Computed values

MoSiC2 (space group P-4m2, tetragonal) (+3% biaxial strain parallel to (001)) was studied in TPSS, where its density of states within about 0.2 eV of the Fermi level equals 0.659 states/eV per atom and its mean Fermi velocity equals 3.924 10⁵ m/s. Within SCAN, WN (space group Fm-3m) is found to have a density of states within about 0.2 eV of the Fermi level of 0.660 states/eV per atom. Within DFT (PBEsol), BaNiS2 (space group P4/nmm, tetragonal) (uniaxial strain ε = +1% along [001]) is found to have a density of states within about 0.2 eV of the Fermi level of 0.506 states/eV per atom. MnP-type FeP (space group Pnma) was studied in DFT (PBEsol), where its density of states within about 0.2 eV of the Fermi level equals 0.285 states/eV per atom and its largest spin moment on one atom equals 0.581 μB. As measured, FeP (Pnma) has an ordered moment of 0.37 μB (MnP-type orthorhombic, helimagnetic, for Fe, neutron diffraction). Within DFT (r2SCAN), Fe3Ni2 (space group Immm) is found to have a density of states within about 0.2 eV of the Fermi level of 0.690 states/eV per atom, a spin polarisation near the Fermi level of -63.09 % and a largest spin moment on one atom of 2.924 μB. As measured, Fe0.6Ni0.4 (alloy, Fm-3m) has an ordered moment of 2.44 μB (polycrystal, for Fe, 298 K, disordered, neutron scattering). RhPt2Te6 (space group C2/m) was studied in DFT-LDA, where its density of states within about 0.2 eV of the Fermi level equals 0.253 states/eV per atom. Pd2Si (space group P63/mmc) (at 6 GPa) was studied in DFT (PBE), where its density of states within about 0.2 eV of the Fermi level equals 0.446 states/eV per atom. CoAuCu (space group P3m1, trigonal) was studied in rSCAN, where its density of states within about 0.2 eV of the Fermi level equals 0.589 states/eV per atom and its largest spin moment on one atom equals 2.017 μB. Within DFT (r2SCAN), MoPtTe4 (space group P-6m2, hexagonal) is found to have a density of states within about 0.2 eV of the Fermi level of 0.456 states/eV per atom. CuPt-ordered InAs0.5Sb0.5 (+0.75% biaxial strain parallel to (10-10)) was studied in DFT (PBEsol) (remark: doubtful), where its density of states within about 0.2 eV of the Fermi level equals 0.036 states/eV per atom. Within revTPSS, SbTe (space group Fm-3m, cubic) (remark: doubtful) is found to have a density of states within about 0.2 eV of the Fermi level of 0.730 states/eV per atom and a mean Fermi velocity of 12.45 10⁵ m/s. ZrMo2 Laves phase was studied in DFT (r2SCAN), where its density of states within about 0.2 eV of the Fermi level equals 0.517 states/eV per atom. Mn3Ni2AgP3 (space group Amm2, orthorhombic) (+1.6% biaxial (001) strain at constant perpendicular cell length) was studied in RPBE, where its density of states within about 0.2 eV of the Fermi level equals 0.702 states/eV per atom, its spin polarisation near the Fermi level equals -25.64 % and its largest spin moment on one atom equals 2.636 μB. HfTaC2 (space group P4/mmm, tetragonal) (pressurized to 5 GPa) was studied in DFT (r2SCAN), where its density of states within about 0.2 eV of the Fermi level equals 0.248 states/eV per atom. Mo2RhPt (space group Pmm2) was studied in DFT-LDA, where its density of states within about 0.2 eV of the Fermi level equals 0.853 states/eV per atom. CuSn2ZnO4 (space group P4mm, tetragonal) (pressurized to 1.5 GPa) was studied in PBE+D3(BJ), where its density of states within about 0.2 eV of the Fermi level equals 0.227 states/eV per atom.